[PBEsol] tetragonal PtMn7 (P4/mmm, tetragonal) (remark: not the ground state; doubtful): net moment = 0.34 μB per atom
[vdW-DF2] monoclinic CdClI (C2/m, monoclinic) (remark: doubtful): hole mass (harmonic mean over directions) = 1.019 m_e
[PBEsol] hexagonal RuSc6Se2 (P-62m, hexagonal): computed band gap = 0.00 eV
[LAK] tetragonal Ga2NbV2 (P4/mbm, tetragonal) (remark: doubtful: it includes the strain energy of another functional's geometry): energy of formation = -0.24 eV per atom
[PBEsol] rhombohedral AlBiO3 (R3c, rhombohedral): volume = 11.0 Å³ per atom
[r²SCAN] TiTaV2C4 (C2/m): energy of formation = -0.74 eV per atom
[PBEsol] cubic Co7Ti (Fm-3m, cubic), -1.5% biaxial strain in the (001) plane: net moment = 1.01 μB per atom
[HSEsol] La3Au2Si4 (C2/m): density of states within about 0.2 eV of the Fermi level = 0.385 states/eV per atom
[vdW-DF2] trigonal PdCr2S6 (P-31m, trigonal), at 2 GPa: density of states within about 0.2 eV of the Fermi level = 0.466 states/eV per atom, spin polarisation near the Fermi level = 66.61 %, largest spin moment on one atom = 2.277 μB
[r²SCAN] cubic TaK2Br6 (Fm-3m, cubic): bulk modulus = 15 GPa
[GW (G0W0 from r2SCAN)] monoclinic Ag2LiRbSe2 (C2/m, monoclinic): computed band gap = 3.52 eV
[PBEsol] TiO2 (Fd-3m): lowest optical phonon at the zone centre (negative if imaginary) = 17.38 cm⁻¹, mean electronic relative permittivity = 3.226, long-wavelength refractive index (mean over directions) = 1.796, birefringence (extraordinary less ordinary index) = 0.000 [observed: TiO2 (phase not stated): refractive index 2.9 (at 488 nm, 298 K); TiO2 (rutile, P42/mnm): electronic permittivity 7.37 (weighted mean over directions), size of the birefringence 0.287 (visible)]
[optB88-vdW] monoclinic Pt4WMoSi6 (Pm, monoclinic), -2% biaxial strain in the (001) plane: density of states within about 0.4 eV of the Fermi level = 0.222 states/eV per atom
[MACE-MPA-0 (machine-learned potential)] rhombohedral AgCo3Ru (R3m, rhombohedral) (remark: without LO-TO splitting): top optical phonon = 228 cm⁻¹
[rSCAN] cubic MnAgNaH6 (F-43m, cubic): mean electron mass = 1.15 electron masses
[r²SCAN] monoclinic ZnCa2NSb (P2_1/m, monoclinic), +0.5% biaxial strain in the (100) plane: computed smallest direct gap = 1.116 eV
[LDA (VWN)] trigonal PtAl2Fe9 (P-3m1, trigonal): density of states within about 0.4 eV of the Fermi level = 1.070 states/eV per atom, spin polarisation near the Fermi level = -25.53 %, largest spin moment on one atom = 2.348 μB
[PET-OMat-S (machine-learned potential)] tetragonal SnIn2MgN4 (I-42m, tetragonal): bulk modulus = 118 GPa
[PBEsol] Mn3Ga (P63/mmc), at 6 GPa (remark: not the ground state): lattice constant a = 5.015 Å, lattice constant c = 4.056 Å, density = 8.815 g/cm³, mean distance to the nearest neighbour = 2.435 Å, shortest distance from Mn to its first shell of neighbours = 2.411 Å, longest distance from Mn to its first shell of neighbours = 2.605 Å [observed: Mn3Ga (D0_19, P63/mmc): a = 5.31, c = 4.358 Å (sputtered film on Ru (0001)); Mn3Ga (tetragonal, I4/mmm) at ambient pressure: density 7184 kg/m³ (300 K, from X-ray cell)]
[r²SCAN] tetragonal Cu2Ag2O3 (I4_1/amd, tetragonal): volume = 13.3 Å³ per atom [observed: volume 13.22 Å³/atom (diffraction)]
[PBEsol] tetragonal NiPt2Co3Pd2 (I-4m2, tetragonal): energy of formation = -0.01 eV per atom
[PBEsol] tetragonal ZnNiPt2 (I4/mmm, tetragonal), spins alternating (110) planes: volume = 13.4 Å³ per atom
[r²SCAN] Hf3Pd2Pb3 (P-62m): density = 13.41 g/cm³, mean distance to the nearest neighbour = 2.918 Å, lattice constant a = 7.809 Å, lattice constant c = 3.212 Å, mean distance from the Pb site to its 12 nearest neighbours = 3.179 Å
[HSE06] tetragonal AlLuLa2O6 (I4/m, tetragonal): lattice constant a = 5.626 Å, lattice constant c = 7.993 Å, density = 7.559 g/cm³, mean distance to the nearest neighbour = 2.043 Å
[PBEsol] trigonal cadmium sulphide (P3m1, trigonal): lowest optical phonon at the zone centre (negative if imaginary) = 22.38 cm⁻¹
[HSE06+D3(BJ)] monoclinic C7H8O (P2_1, monoclinic): computed band gap = 4.89 eV
[HSE06] tetragonal Au4HfSc5 (P4/mmm, tetragonal): volume = 20.4 Å³ per atom
[vdW-DF-cx] tetragonal Ni2TiZrSi2 (P-4m2, tetragonal), on the lattice of ZrTiPt2Si2: computed band gap = 0.64 eV
[RPA@r2SCAN] Ni2InBi (P4mm) (remark: doubtful: it includes the strain energy of another functional's geometry): energy of formation = 0.10 eV per atom
[r²SCAN] rhombohedral MgHg4Se2Te3 (R3m, rhombohedral): volume = 32.5 Å³ per atom
[PET-MAD-S 1.6 (machine-learned potential)] tetragonal Cd2Pd5Mg (I4/mmm, tetragonal): bulk modulus = 120 GPa
[HSE06] rhombohedral GaZnAg2Y4 (R-3m, rhombohedral), +2.25% shear strain between [1-100] and [11-20]: computed band gap = 0.00 eV